DFT results

## zinc-blende gallium antimonide (F4̄3m)
PBEsol results
HV (empirical estimate): 4.682 GPa
isotropic aggregate VP: 4.078 km s⁻¹
vt (polycrystal): 2.357 km s⁻¹
Debye temperature derived from elastic moduli: 255.1 K
measured: Knoop hardness = 448 kgf/mm² (single crystal), longitudinal speed of sound = 4.3 km/s, transverse speed of sound = 2.52 km/s, Debye temperature = 266 K

## diamond cubic tin
PBEsol results
HV (empirical estimate): 3.331 GPa
isotropic aggregate VP: 3.555 km s⁻¹
vt (polycrystal): 1.977 km s⁻¹
Debye temperature derived from elastic moduli: 200.5 K
measured: Debye temperature = 210 K (gray); Sn (I41/amd): Vickers hardness = 5 kgf/mm² (typical value), longitudinal speed of sound = 3.32 km/s (293 K, isotropic solid), transverse speed of sound = 1.67 km/s (polycrystal, 295 K)